| crystal | symmetry | case | experiment | method | remark | result |
|---|---|---|---|---|---|---|
| wurtzite indium monoarsenide | P63mc, hexagonal | under biaxial strain of +0.5% in the (0001) plane | InAs (P63mc): highest zone-centre phonon 217.2 cm⁻¹ (nanostructure, 78 K, Raman scattering) | SevenNet-0 (machine-learned potential) | without LO-TO splitting | highest Γ-point phonon frequency 188 cm-1 |
| rutile manganese(IV) oxide | - | [001] axis strained uniaxially by +2% | unstrained MnO2 (P42/mnm): volume 9.26 Å³/atom (diffraction) | PBEsol | - | average volume per atom 9 Å3/atom |
| rhombohedral ordered ZnSe0.875Te0.125 | R3m, rhombohedral | +1.5% [0001] uniaxial strain, lateral dimensions fixed | - | PBEsol | - | energy relative to the unstrained structure 1.605 meV per atom; uniaxial tensile stress (negative in compression) 1.665 GPa |
| monoclinic SnSi5C6 | Cm, monoclinic | under biaxial strain of -1.2% in the (001) plane | - | r2SCAN | - | average volume per atom 11 Å3/atom |
| orthorhombic Te2V2O9 | Fdd2, orthorhombic | - | volume 13.21 Å³/atom (diffraction) | PBEsol | - | average volume per atom 13 Å3/atom |
| Co2Al2O5 | P63/mmc | - | - | PBE+U | - | net spin moment 0.0 μB per atom |
| tetragonal InScY2N4 | I-4m2, tetragonal | - | - | PBEsol | - | C13 111.9 GPa; C33 324.0 GPa; C44 103.0 GPa; Voigt-Reuss-Hill Poisson ratio ν_VRH 0.247; longitudinal acoustic velocity (polycrystalline average) 7.209 km/s; speed of sound (shear waves, polycrystal) 4.180 km/s |
| BaFe2PAs | I4mm | - | - | PBEsol | - | D(E) averaged from about 0.2 eV below to about 0.2 eV above EF 0.573 states/eV per atom |